Calculated properties

## Ru3RhSn8 intermetallic in No. 89, +1% biaxial strain in the (100) plane
r²SCAN results
minimum optical phonon frequency ω_min at the Γ point (imaginary modes negative): 31.92 cm-1

## ordered In0.75Ga0.25As in No. 115, +1.5% biaxial strain in the (110) plane
BEEF-vdW results
cell volume per atom: 29.1 Å³ per atom

## Ni2Sc2GeSi in No. 187
GGA-PBEsol results
formation energy per atom: -0.84 eV per atom

## SrZn3 intermetallic in No. 166
vdW-DF-cx results
cell volume per atom: 21.5 Å³ per atom

## InS (indium sulfide) in No. 166
SevenNet-0+D3(BJ) (machine-learned potential) results
remark: without LO-TO splitting
highest Γ-point phonon frequency: 307 cm-1
lab value: InS (Pnnm): highest zone-centre phonon = 317.6 cm⁻¹ (single crystal, 300 K, Raman scattering)

## LiSrN in P42/mmc
GGA-PBEsol results
minimum optical phonon frequency ω_min at the Γ point (imaginary modes negative): 118.7 cm-1

## HoCo3B2 (holmium cobalt boride) in No. 191, +3% uniaxial strain along [11-20]
SevenNet-l3i5 (machine-learned potential) results
cell volume per atom: 10.9 Å³ per atom
lab value: unstrained HoCo3B2 (P6/mmm): volume = 10.99 Å³/atom (diffraction)

## BiInO3 in R3c
DFT-LDA results
average high-frequency dielectric constant: 6.008
direction-averaged n(0): 2.451
extraordinary minus ordinary refractive index: -0.103